Relaxed structures from a DFT study of interstitial Ar in MgO (Fm-3m)

They can include metastable forms and reference structures, such as a clean host or a free molecule. Learned potentials proposed many of the starting structures, and made any amorphous part.

A periodic cell (ArMg39O39, charge +2), relaxed in DD-RSH-CAM:
79
Lattice="-6.306 4.204 6.306 -6.306 -6.306 4.204 6.306 4.204 6.306" pbc="T T T"
O -2.132 -2.2 2.146
Mg -2.136 -0.307 2.137
O -0.053 -0.079 2.214
Mg -4.095 -4.211 4.198
O -4.17 -2.052 4.229
Mg -4.222 0.009 4.227
O -2.134 0.034 4.225
O -4.237 2.102 4.235
O -0.062 2.093 4.246
Mg -2.126 -2.128 4.267
Mg -0.04 -0.036 4.251
Mg 2.11 2.099 4.284
Mg -2.146 2.099 4.548
O -4.177 -4.219 6.331
O -6.361 -2.15 6.327
Mg -4.216 -2.087 6.316
O -2.139 -2.109 6.337
Mg -6.318 0.021 6.332
O -4.245 0 6.332
Mg -2.153 -0.037 6.346
O -0.039 -0.012 6.309
O 2.052 2.086 6.338
O -0.047 4.202 6.334
Mg 2.043 4.172 6.348
O -6.344 2.079 6.355
Mg -4.266 2.094 6.377
O -2.149 2.099 6.429
Mg -0.008 2.114 6.359
Mg -6.364 4.085 6.368
O 4.091 4.131 6.365
O -4.255 4.201 6.354
Mg -2.137 4.213 6.38
Mg -6.067 -4.234 6.488
Mg -0.001 -0.009 8.296
O -8.44 -2.149 8.416
Mg -6.343 -2.108 8.444
O -4.247 -2.114 8.428
Mg -2.145 -2.149 8.422
Mg -8.434 -0.013 8.436
O -6.343 -0.028 8.426
Mg -4.285 -0.027 8.392
O -2.131 -0.029 8.381
Mg -2.126 2.104 8.447
O -0.027 2.147 8.391
Mg 2.045 2.064 8.445
Mg -0.067 4.178 8.429
O 2.082 4.235 8.445
Mg -6.32 2.049 8.475
O -4.239 2.065 8.461
Mg -4.224 4.15 8.453
O -2.147 4.186 8.454
O 0.328 0.34 10.182
Mg -2.291 -0.042 10.273
O -8.421 -0.028 10.536
Mg -6.374 -0.023 10.512
Mg -0.011 2.219 10.529
O -4.234 4.195 10.548
Mg -2.147 4.228 10.509
O -0.041 4.222 10.541
O -2.142 6.298 10.55
O -4.255 -0.021 10.571
O -2.132 2.046 10.566
O -6.348 2.063 10.564
Mg -4.253 2.091 10.552
Mg -0.068 6.3 10.577
O -0.518 -0.36 11.027
Mg -6.379 2.104 12.639
O -4.224 2.054 12.637
Mg -2.124 2.356 12.622
Mg -4.249 4.212 12.624
O -2.122 4.253 12.615
Mg -2.159 6.273 12.633
Mg -8.45 -0.014 12.659
O -6.437 -0.012 12.655
Mg -4.554 -0.011 12.655
Ar -2.232 -0.019 12.739
Mg -4.246 2.097 14.748
O -4.182 4.182 14.675
O -6.354 2.101 14.761
